Computed values

HgInPTe in R3m / PET-OMat-S (machine-learned potential) / atomic volume 31.2 Å3/atom
KSrCO3F in P-6m2, -1% biaxial strain in the (0001) plane / PET-OMAD-S (machine-learned potential) / atomic volume 15.6 Å3/atom; vs experimental value: unstrained KSrCO3F (P-6m2): volume 16.07 Å³/atom (293 K, diffraction)
NiIr2Cu3 in Pmmm / HSEsol / atomic volume 12.1 Å3/atom
Mg2Ni2Al in Immm / BEEF-vdW / atomic volume 15.7 Å3/atom